PBE+D3 run on rock-salt TiC (Fm-3m) finished: formation energy = -0.9 eV atom⁻¹ [experiment: formation enthalpy -184.5 kJ/mol (298 K)]
r²SCANh run on monoclinic K3Nb2AsSe11 (Cc) finished: average volume per atom = 29 Å^3/atom [experiment: volume 27.76 Å³/atom (diffraction)]
PBE0 run on orthorhombic LiGaO2 (Pna2_1) finished: formation energy = -2.1 eV atom⁻¹
revPBE, Reuss's bound, as under hydrostatic pressure run on MnSiO3 (P21/c) finished: incompressibility = 109 GPa [experiment: bulk modulus 102 GPa (clinopyroxene P21/c)]
rVV10 run on cubic GdPt2 (Fd-3m) (remark: in its own antiferromagnetic order) finished: total magnetic moment per atom = 0.0 μB per atom [experiment: net moment 2.33 μB/atom (roughly, by magnetic measurements)]
PET-MAD (a learned potential that was trained on r²SCAN), at its own relaxed structure and not DFT's run on orthorhombic Sb2Se3 (Pnma) finished: formation energy = -0.3 eV atom⁻¹ [experiment: formation enthalpy -128.7 kJ/mol, or -0.26678 eV/atom (298.15 K)]
AM05 run on rocksalt BaS finished: C33 = 95.2 GPa, C44 = 18.7 GPa, C66 = 18.7 GPa
vdW-DF2 run on cubic Laves phase LaPt2 finished: formation energy = -1.1 eV atom⁻¹
r²SCAN0 run on hexagonal EuAuSb (P6_3/mmc) finished: formation energy = -1.1 eV atom⁻¹
r²SCAN with independent particles and HSE06's gap, at 589 nm run on corundum (Al2O3), on the r2SCAN structure finished: RI = 1.72, birefringence Δn = 0.0104 [experiment: refractive index 1.77 (sapphire, visible), size of the birefringence 0.008 (corundum, ruby and sapphire varieties)]
HSE run on LiFePO4 (Pnma), on the r2SCAN+rVV10 structure (remark: on the structure from r²SCAN+rVV10, of the electrons alone, at long wavelengths) finished: RI = 1.72, birefringence Δn = 0.0123 [experiment: refractive index 1.694 (triphylite, at 589 nm, least principal value), size of the birefringence 0.007 (triphylite, at 589 nm)]
LDA run on V2AlC MAX phase finished: lattice parameter a = 2.857 Å, unit cell dimension c = 12.895 Å [experiment: a = 2.91, c = 13.1 Å (MAX phase, single crystal)]